* Sr2CoN2O8 in C2/m, No. 12, under an applied pressure of 8 GPa: r2SCAN (remark: doubtful: differences from other cells or methods may come from unequal k-meshes, smearings or other settings) largest atomic spin magnetic moment 1.014 μ_B
* Sb2SO6 in Ccce, on the lattice of Sb2SeO6: Hartree-Fock absorption edge at α = 10 μm⁻¹ 10.38 eV, reflectance R at λ = 589 nm 7.748 %, n(589 nm) 1.771, extinction coefficient at 589 nm 0.000, n(193 nm) 1.898, extinction coefficient at 193 nm 0.000
* BiTaO4 (bismuth orthotantalate) in Cmc2_1, No. 36: r2SCAN computed energy band gap 3.2 eV; vs measured: BiTaO4 (P-1): band gap 3.06 eV (powder, UV-vis diffuse reflectance)
* W3GaC2 in P63/mmc: PBEsol mean atomic volume 12 Å³ per atom
* SnV2Te4 in C2/m, No. 12: PET-OMat-S (machine-learned potential) mean atomic volume 26 Å³ per atom
* Pb3Te2Br2 in C2/m, No. 12, -1.5% biaxial strain parallel to (001): r2SCAN computed minimum direct band gap 1.484 eV
* BaCeCo2O6 in P4/mmm, No. 123, under an applied pressure of 6 GPa: PBEsol cell length a 3.741 Å, unit-cell parameter c 7.532 Å, mass density 7.740 g cm⁻³, mean nearest-neighbor separation 2.021 Å, minimum distance from O to its nearest neighbors 1.881 Å, longest center-to-vertex distance in the O coordination polyhedron 1.886 Å
* UCuGa in P-62m, No. 189: SevenNet-l3i5 (machine-learned potential) (remark: doubtful: it relaxed to a cell whose proportions differ from the given one's by over 8%; without LO-TO splitting) highest-frequency Γ mode without LO–TO splitting 291 cm-1
* NbSTe in F-43m, No. 216, at the lattice parameters of PtSTe: SevenNet-0 (machine-learned potential) bulk modulus K 40 GPa
* ZrVS3Se in Pm, No. 6: BEEF-vdW DOS within ~0.2 eV of E_F 0.518 states/eV per atom, spin polarization near the Fermi level 89.89 %, largest atomic spin magnetic moment 1.128 μ_B
* Sc2PtGa in P4/mmm: MS-B86bl heat of formation -1.0 eV atom⁻¹
* CrBr2 (chromous bromide) in Cmc2_1, No. 36: B1WC (remark: not the ground state) computed energy band gap 2.4 eV
* Au4AlGa3O8 in P1: MACE-MPA-0 (machine-learned potential) (remark: doubtful: it relaxed to a cell whose proportions differ from the given one's by over 8%) lowest optical phonon frequency at Γ (imaginary shown as negative) 31.90 cm-1
* Zr3Pd5 in P4/mmm, No. 123, at the lattice parameters of Ti3Pd5: PBEsol DOS within ~0.2 eV of E_F 0.544 states/eV per atom
* Sr2Ir in C2/m, No. 12: PBEsol reflectance R at λ = 589 nm 44.06 %, n(589 nm) 2.820, extinction coefficient at 589 nm 2.360, n(193 nm) 1.015, extinction coefficient at 193 nm 1.316, lowest optical phonon frequency at Γ (imaginary shown as negative) 44.09 cm-1
* MnCN2 in P63/mmc: PBEsol (remark: not the ground state) modulus of rigidity (Hill average) 31.30 GPa, modulus of elasticity (Hill average) 83.51 GPa, C11 108.5 GPa, C12 34.51 GPa, C13 63.02 GPa, C33 328.1 GPa